Computed values

As measured, NiPS3 (C2/m) has an ordered moment of 1.05 μB (monoclinic layered honeycomb, for Ni, quoted from earlier experiment). vdW-DF-cx predicts that NiPS₃ (nickel phosphorus trisulfide) (space group C2/m, #12) (remark: not the ground state) has a density of states within about 0.2 eV of the Fermi energy of 0.664 states/eV per atom, a DOS spin polarization near EF of 6.47 % and a highest spin magnetic moment among all atomic sites of 0.817 μB. rSCAN gives LaNi2B2C (space group I4/mmm) (on the lattice of LuNi2B2C) a density of states within about 0.2 eV of the Fermi energy of 0.472 states/eV per atom. GFN1-xTB (tight binding) predicts that ZrWS₄ (space group P2/m, #10) (P = 0.5 GPa) (remark: doubtful: it relaxed to a cell whose proportions differ from the given one's by over 8%) has a density of states within about 0.2 eV of the Fermi energy of 0.905 states/eV per atom. revTPSS predicts that TaMoO₄ (space group Cmmm, #65) has a density of states within about 0.2 eV of the Fermi energy of 0.533 states/eV per atom. GGA-PBE predicts that B1 chromium nitride (uniaxial strain ∥ [111]: -2%) (remark: not the ground state; doubtful: the average over energy may be far from the value at the Fermi level itself, and can even change the other way) has a density of states within about 0.2 eV of the Fermi energy of 1.146 states/eV per atom. GGA-PBE predicts that NiW₂ (space group Fm-3m, #225) has a density of states within about 0.2 eV of the Fermi energy of 1.260 states/eV per atom. rev-vdW-DF2 gives SnPtTe4 (space group P2/m) (-2% uniaxial strain along [010]) a density of states within about 0.2 eV of the Fermi energy of 0.366 states/eV per atom. revPBE gives a 2D sheet of CuCoSeTe (in the FeCoSeTe lattice) a density of states within about 0.2 eV of the Fermi energy of 0.856 states/eV per atom, a DOS spin polarization near EF of -44.68 % and a highest spin magnetic moment among all atomic sites of 1.711 μB. LDA gives Sn₂S₂SeTe (space group P3m1, #156) (+2% biaxial strain parallel to (0001)) a density of states within about 0.2 eV of the Fermi energy of 0.245 states/eV per atom. LDA gives CoNi2Cu3Sn2 (space group Pm) (-1.5% uniaxial strain along [100]) a density of states within about 0.2 eV of the Fermi energy of 0.591 states/eV per atom, an energy relative to the unstrained structure of 1.156 meV atom⁻¹ and a σ (uniaxial, tension positive) of -1.833 GPa. GGA-PBE gives Al₂Cu (space group P4/mmm, #123) a density of states within about 0.2 eV of the Fermi energy of 0.310 states/eV per atom. BLYP gives LaPt₂GeSi (space group Pmm2, #25) (+1.5% biaxial strain parallel to (100)) a density of states within about 0.2 eV of the Fermi energy of 0.551 states/eV per atom. GGA-PBE gives PtNiGeSi (space group Pmn21) (+1.6% uniaxial strain along [001]) a density of states within about 0.2 eV of the Fermi energy of 0.276 states/eV per atom. LDA (VWN) gives EuGa4 (space group I4/mmm) (+1.5% biaxial strain in the (001) plane) (remark: doubtful) a density of states within about 0.2 eV of the Fermi energy of 0.398 states/eV per atom and a DOS spin polarization near EF of 30.37 %. r²SCAN predicts that Ti₂InC MAX phase has a density of states within about 0.2 eV of the Fermi energy of 0.285 states/eV per atom. MS2 gives Ag (silver) (space group R-3m, #166) a density of states within about 0.2 eV of the Fermi energy of 0.282 states/eV per atom and an average Fermi velocity of 12.91 10⁵ m/s.